Calculated properties

With PBE+D4, we obtain for Ba4Te3Se in Pm-3m, No. 221 an enthalpy of formation of -1.84 eV per atom.
With MACE-MPA-0 (machine-learned potential), we obtain for a neutral Si vacancy in GeSiO4 in P21/c (36-atom cell, from the pure elements) a defect formation energy of 13.53 eV.
Calculations on the (010) Ge7C surface in Cm, No. 8 (film thickness 9.5 Å) with GGA-PBEsol yield a surface energy σ of 0.87 J m⁻².
With GGA-PBE, we obtain for the (11-20) surface of AuAgI2 in R3m (6.8 Å film) (remark: doubtful: the cells may differ in a second way, such as a distortion that only some of them made, so their differences needn't come from the stated change) an E_vac − E_CBM of 3.78 eV.
Calculations on the (110) B2 HfRu surface in Pm-3m, No. 221 (film thickness 4.5 Å) with GGA-PBEsol yield a surface energy σ of 2.38 J m⁻².
Calculations on the (001) alpha-Fe surface (film thickness 8.5 Å) with GGA-PBE yield a work function of 3.91 eV. In the lab, it shows a work function of 4.67 eV ((001) face).
Calculations on InAlO3 in R32, No. 155 with r²SCAN (remark: doubtful: it includes the strain energy of another functional's geometry) yield an enthalpy of formation of -2.46 eV per atom.
With WC, we obtain for the (11-20) PbSnSSe surface in R3m, No. 160 (film thickness 10.5 Å) a surface energy σ of 0.50 J m⁻².
With LDA, we obtain for a 2D sheet of 1T-TaS2 (number of layers: 1) a work function of 5.13 eV. In experiments on TaS2 (P-3m1), the work function is 5.2 eV.
Calculations on rhombohedral BiFeO3 with GGA-PBE (remark: not the ground state; doubtful) yield a volume of 12.8 Å3/atom. As measured, it has a volume of 12.47 Å³/atom (295 K, diffraction).
Calculations on neutral antisite aluminum on the copper sublattice in CuAl3 in P4/mmm, No. 123 (32-atom supercell) with GGA-PBE yield a mean outward displacement of first-shell atoms from the defect site of 0.043 angstrom and a maximum change in position of a host atom of 0.101 angstrom.
With r²SCAN, we obtain for Y4SbAsS3 in P-6m2, No. 187 (remark: doubtful: differences from other cells or methods may come from unequal k-meshes, smearings or other settings) an elastic modulus C44 of 35.34 GPa, a polycrystalline Poisson's ratio ν (Hill average) of 0.274, a polycrystalline longitudinal sound velocity of 5.019 km/s, a transverse wave speed c_T in a polycrystalline solid of 2.801 km/s and a Debye temperature from elastic constants of 312.3 K.
Calculations on the (001) surface of AlPO4 in P21 (9.0 Å film) with GGA-PBE yield a surface energy σ of 0.93 J m⁻².
Calculations on the (001) surface of Th2S3-type Ti2O3 in Pnma (16.4 Å film) with GGA-PBE yield a surface energy σ of 1.77 J m⁻².
Calculations on TiVW2O10 in Pmm2, No. 25 with GGA-PBE yield a mean separation ⟨d⟩ between vanadium and its 4 closest neighbors of 1.833 angstrom.
Calculations on the (11-20) surface of wurtzite InSb in P63mc (11.4 Å film) with HSE yield an ionization energy of 5.06 eV. Measurements on InSb (F-43m) find an ionisation energy of 4.77 eV.
Calculations on the (100) alpha-RbAlF4 surface in P4/mbm, No. 127 (film thickness 10.4 Å) with r²SCAN (remark: doubtful: it includes the strain energy of another functional's geometry) yield a surface energy σ of 0.53 J m⁻².
With rev-vdW-DF2, we obtain for a sheet of alpha-SnSe in Pnma (1 layer) a calculated E_g of 0.92 eV. In the lab, SnSe (alpha phase monolayer, staggered black-phosphorus type, Pnma) shows a band gap of 2.12 eV (monolayer, film, 4.2 K, scanning tunneling spectroscopy).
Calculations on the (110) AgPS3 surface in C2/m, No. 12 (film thickness 5.7 Å) with HSE06@PBE yield an ionization energy of 6.50 eV.
Calculations on a neutral nitrogen-site vacancy in BaC2N2S2 in C2/c, No. 15 (28-atom supercell, referenced to the pure elements) with r²SCAN yield a defect formation energy of 3.55 eV.
Calculations on YCoO3 in R-3c, No. 167 with LDA yield a length of lattice vector a of 5.282 angstrom, a unit-cell parameter c of 12.00 angstrom, a mass density of 6.730 g/cm^3, a mean nearest-neighbour (NN) spacing of 1.941 angstrom and a minimum interatomic distance of 1.879 angstrom.
With GGA-PBEsol, we obtain for neutral antisite zinc on the magnesium sublattice (site 2 of 2) in MgZnO2 in P3m1, No. 156 (32-atom supercell, referenced to the pure elements) a defect formation energy of 2.40 eV.
With GGA-PBE, we obtain for neutral antisite zinc on the cadmium sublattice in CdZn3S4 in P-43m, No. 215 (32-atom supercell, referenced to the pure elements) a defect formation energy of -0.43 eV.
Calculations on BaSrZr2O6 in Fm-3m, No. 225 with GGA-PBE yield a volume of 14.8 Å3/atom.
With PBE+D3(BJ), we obtain for a sheet of WMo2S3Se3 in Cm (1 layer) (remark: doubtful) an E_vac − E_CBM of 3.70 eV.
With GGA-PBE, we obtain for CdHg3SeTe3 in Cm a Cd4SeTe3–Hg4SeTe3 mixing energy (Cm endmembers as reference) of -3.633 meV/atom.
With PBE+D3, we obtain for BiCuSeO in P4/nmm, No. 129 a calculated E_g of 0.23 eV. As measured, it has a band gap of 0.8 eV (tetragonal ZrCuSiAs type, powder, 300 K, UV-Vis diffuse reflectance).
Calculations on substitutional boron in a sheet of C (1 out of 32) with PBE+D3 (remark: doubtful: the moment doesn't fit the electron count, so bands are partly filled on this k-mesh) yield a M_tot per cell of 0.556 μ_B and a largest on-site spin moment of 0.039 μ_B.
Calculations on the (100) Ti2GaSeS2 surface in C2, No. 5 (film thickness 7.1 Å) with GGA-PBE yield a work function of 3.83 eV.
Calculations on a neutral gallium-site vacancy (site 1 of 4) in Ga4Se3S in P3m1, No. 156 (32-atom supercell) with PBE+D3(BJ) (remark: doubtful) yield a M_tot per cell of 0.329 μ_B and a largest on-site spin moment of 0.028 μ_B.
Calculations on TiGeO4 in Cmmm, No. 65 with MACE-MPA-0+D3(BJ) (machine-learned potential) yield a volume of 10.0 Å3/atom.
Calculations on a neutral arsenic-site vacancy in w-BAs (36-atom supercell) with GGA-PBEsol yield a mean outward displacement of first-shell atoms from the defect site of 0.101 angstrom and a maximum change in position of a host atom of 0.112 angstrom.